Pd$_6$CuAu$_2$Zn$_3$ intermetallic in Cmmm, no. 65
functional: LDA (VWN)
calculated band gap: 0.0 eV

H$_3$SBr in R3m, no. 160, under uniaxial strain of -3% in the [1$\bar{1}$00] direction
functional: rVV10
remark: doubtful: it relaxed to a cell whose proportions differ from the given one's by over 8%
calculated band gap: 4.1 eV

Li2GeO3 in Cmc21, on the lattice of Li2SiO3
functional: WC
calculated band gap: 4.0 eV
lab value: unstrained Li2GeO3 (Cmc21): optical gap 6.0 eV

Mg3Cu2Sn in P4/mmm
functional: r2SCAN+SOC
calculated band gap: 0.0 eV